First-principles data

[PBE+D3(BJ)] BiScSe2Te (R3m): heat of formation = -0.87 eV atom⁻¹
[DFT (PBE)] YSc2Al2N5 (R3m), at 1.5 GPa: directionally averaged hole effective mass (harmonic mean) = 0.436 mₑ
[DFT (PBEsol)] MnCoB2 (Pmn2_1) (remark: doubtful: it includes the strain energy of another functional's geometry): heat of formation = -0.51 eV atom⁻¹
[DFT (PBEsol)] Fe6PtNi (P4/mmm): lowest zone-center optical phonon frequency (negative if imaginary) = 127.7 cm-1
[DFT (PBEsol)] NiAl2 (Immm), -2.4% biaxial strain in the (001) plane (remark: without LO-TO splitting): top zone-centre optical mode = 448 cm-1
[DFT-LDA] GeSi3 (R3m), +2% biaxial strain in the (0001) plane, other dimensions held (remark: without LO-TO splitting): top zone-centre optical mode = 479 cm-1; vs expt.: Si0.75Ge0.25 (diamond-type random alloy, Fd-3m): highest zone-centre phonon 502 cm⁻¹ (film, 300 K, Raman scattering)
[r2SCAN meta-GGA] PdNiIn (P4/nmm): density of electronic states g(E) within roughly 0.2 eV on either side of the Fermi level = 0.534 states/eV per atom
[DFT (PBEsol)] AlSb (F-43m): cell volume per atom = 29.1 Å³/atom; vs expt.: volume 28.86 Å³/atom (diffraction)
[PBEsol0] wurtzite InSb (P63mc): calculated minimum vertical band gap = 0.620 eV; vs expt.: InSb (zincblende, F-43m): band gap 0.17 eV (300 K)
[DFT-LDA] Mo2S2SeTe (P3m1): cell volume per atom = 19.1 Å³/atom
[r2SCAN meta-GGA] Ag5In4Sn (Cm), -1% biaxial strain parallel to (010): density of electronic states g(E) within roughly 0.2 eV on either side of the Fermi level = 0.324 states/eV per atom, mean in-plane stress (negative in compression) = -0.667 GPa
[r2SCAN meta-GGA] Ru4IrCu3Al6 (Amm2): longest Al bond length in the first coordination shell = 3.214 Å